DFT results

At the r2SCAN+rVV10 level, trigonal AgSb₄Se₇ [P3̄m1] shows a volume of 25.8 Å³/atom.
At the r2SCAN+rVV10 level, triclinic C₇H₁₆ClN₃SSn [P1̄] shows a volume of 10.2 Å³/atom.
According to r²SCAN, tetragonal RhCa₄Ba₂ [I4/mmm] has a volume of 47.3 Å³/atom.
At the r²SCAN level, orthorhombic NbTi₂N₃ [Immm] shows a volume of 9.9 Å³/atom.
At the r²SCAN level, tetragonal Al₄Au₄Ca [P4₂/nmc] shows a volume of 19.2 Å³/atom.
Experiment gives MnF3 (C2/c) a volume of 12.55 Å³/atom (diffraction). At the r2SCAN+U level, MnF3 [P21/c] shows a volume of 12.6 Å³/atom.
At the r2SCAN+rVV10 level, C8H12O8Si [P-421c] shows a volume of 9.5 Å³/atom.
At the r²SCAN level, monoclinic Al₃Cr₂W₄C₃ [C2/c] shows a volume of 12.8 Å³/atom.